Calculated properties

Within M08-SO, SnAl2Se (I-42d, No. 122) ((110) in-plane biaxial strain of +3%) is found to have a computed band gap of 2.9 eV.
Within SevenNet-l3i5 (machine-learned potential), Mg2Sc2Si2O (I4/mmm) is found to have a lowest optical phonon at the zone centre (negative if imaginary) of 106.5 cm⁻¹.
In experiments on HfB2 (P6/mmm), the resistivity is 10 μΩ cm. AlB2-type HfB2 was studied in r²SCAN, where its resistivity from phonons at 300 K (in the basal plane) equals 4.693 μΩ cm, its electron-phonon coupling constant λ equals 0.134 and its electrons' mean free path at 300 K equals 45.72 nm.
Ca3SrO4 (Pm-3m, No. 221) ((001) in-plane biaxial strain of +1%) was studied in PET-OMat-S (machine-learned potential), where its volume equals 15 Å³ per atom.
Within MS-PBEl, LaCuSb (I41md) is found to have a density of states within about 0.2 eV of the Fermi level of 0.665 states/eV per atom.
Within LDA, HgCd4SSe4 (R3m, No. 160) ((0001) in-plane biaxial strain of +0.8%) is found to have an energy relative to the unstrained cell of 0.986 meV/atom and a mean in-plane stress, positive in tension of 0.742 GPa.
Within PET-OMAD-S (machine-learned potential), SnPb2S2Te (P-3m1, No. 164) (-1.2% strain applied along the [0001] axis) is found to have an energy relative to the unstrained cell of 0.487 meV/atom and a uniaxial stress, positive in tension of -0.444 GPa.
TaLaO4 (I41/a, No. 88) ((001) in-plane biaxial strain of +1.2%) was studied in vdW-DF-cx, where its computed smallest direct gap equals 4.720 eV.
MoTaAs2 (Imm2, No. 44) ((100) in-plane biaxial strain of -2%) was studied in PET-OMAD-S (machine-learned potential), where its energy relative to the unstrained cell equals 9.336 meV/atom and its mean in-plane stress, positive in tension equals -4.719 GPa.
KNaH2 (R3m, No. 160) was studied in LDA, where its volume equals 17 Å³ per atom.
Ti2RhPtAl2 (P-6m2) was studied in GGA-PBEsol, where its density of states within about 0.2 eV of the Fermi level equals 0.564 states/eV per atom.
BiZnCu (F-43m, No. 216) was studied in HSE, where its lowest optical phonon at the zone centre (negative if imaginary) equals 86.02 cm⁻¹.
When AlTa2C (P63/mmc) is measured, the resistivity is 23 μΩ cm (273 K). Within r²SCAN, AlTa2C (R3m, No. 160) is found to have a phonon-limited resistivity at 300 K of 14 μΩ cm.
LaSrAsS (R3m, No. 160) was studied in r2SCAN+SOC, where its computed smallest direct gap equals 1.289 eV.
ZnAg2GeTe4 (I-4, No. 82) (applied [100]–[001] shear of +3.6%) was studied in r²SCAN (remark: without LO-TO splitting), where its highest zone-center phonon equals 216 cm⁻¹.
In experiments on GaP (zinc blende, F-43m), the highest zone-centre phonon is 367 cm⁻¹ (Raman spectroscopy). GaP (P42/mnm, No. 136) was studied in PET-OMAD-S (machine-learned potential) (remark: without LO-TO splitting), where its highest zone-center phonon equals 383 cm⁻¹.
Within MACE-MPA-0 (machine-learned potential), CuPdZr2 (P4/mmm, No. 123) is found to have a formation energy of -0.3 eV per atom.
Within optB88-vdW, HfCuLiBr6 (R3, No. 146) is found to have a volume of 27 Å³ per atom.
W (P6/mmm, No. 191) was studied in MACE-MPA-0 (machine-learned potential), where its lowest optical phonon at the zone centre (negative if imaginary) equals -157.9 cm⁻¹.
Within GGA-PBEsol, In5N4P (R3m, No. 160) (under 5 GPa) (remark: without LO-TO splitting) is found to have a highest zone-center phonon of 582 cm⁻¹.
Within r2SCAN+SOC, Ni2ZrSi2 (I4/mmm, No. 139) ((001) in-plane biaxial strain of +2.4%) is found to have a density of states within about 0.2 eV of the Fermi level of 0.499 states/eV per atom, an energy relative to the unstrained cell of 11.55 meV/atom and a mean in-plane stress, positive in tension of 5.202 GPa.
CaAg2Cl4 (C2/m, No. 12) was studied in r²SCAN, where its lowest optical phonon at the zone centre (negative if imaginary) equals 32.68 cm⁻¹, its mean electronic relative permittivity equals 3.247 and its long-wavelength refractive index (mean over directions) equals 1.802.
Within HSE12s, Nb2PdS4Se2 (C2/m, No. 12) (+0.5% strain applied along the [010] axis) is found to have a computed band gap of 0.0 eV.
Within GGA-PBEsol, BaSrSi (P42/mmc, No. 131) (remark: without LO-TO splitting) is found to have a highest zone-center phonon of 208 cm⁻¹.